Simulation summary

Crystal  Symmetry  Theory  Volume [Å³/atom]  observed
Be4Al2O7  R3m  r²SCAN  7.9  -
Sr4La5C18  C2/m  r²SCAN  17.7  -
MoO3  C2  rev-vdW-DF2  13.7  MoO3 (Pnma): volume 12.69 Å³/atom (diffraction)
ordered Sn0.5Ge0.5Se  R3m  HSE06+D3  24.7  -
W3O6(BO3)2  P1  r²SCAN+U  12.2  -
Cu3Ti3O8  C2/m  r²SCAN+U  11.1  -
zinc-blende GaN  F-43m  HSE06  11.4  GaN (P63mc): volume 11.52 Å³/atom (diffraction)
PbIn8O8  Fm-3m  r²SCAN  18.0  -